DFT results

With r2SCAN, we obtain for Mn4Fe2Ga3 (space group I4/mmm) an enthalpy of formation of -0.11 eV per atom.
With HSE06, we obtain for monoclinic bismuth titanate (Bi4Ti3O12) (space group Cc) a magnetic moment per atom of 0.00 μB/atom.
Calculations on LuAlO3 (space group Pnma) with an estimate of Ce³⁺'s light (r2SCAN+U ΔSCF and a learned potential's force constants, scaled to measurement) yield an estimated photon energy of 5d → 4f emission from trivalent cerium of 3.67 eV.
With r2SCAN, we obtain for the orthorhombic SmRhZn (210) surface (space group Pnma) a r²SCAN adsorption energy of H2O of -0.82 eV, a r²SCAN adsorption energy of NH3 of -0.93 eV and a ΔE_ad(H2O) − ΔE_ad(NH3) from DFT with r²SCAN of 0.112 eV.
Calculations on triclinic In18TiMo2O36 (space group P1) with r2SCAN yield a B_0 of 154 GPa.
With r2SCAN+U, we obtain for orthorhombic TaMoO4 (space group Cmmm) a formation energy of a surface O vacancy of 5.56 eV.
Calculations on monoclinic InGa2AlO6 (space group Cm) with HSE06 yield an enthalpy of formation of -2.13 eV per atom.
Measurements on CaZn2N2 (P-3m1) find a band gap of 1.98 eV (trigonal, isostructural to CaMg2N2, ceramic, 10 K, photoluminescence). With HSE06, we obtain for CaZn2N2 (space group P-3m1) a calculated E_g^dir of 1.95 eV.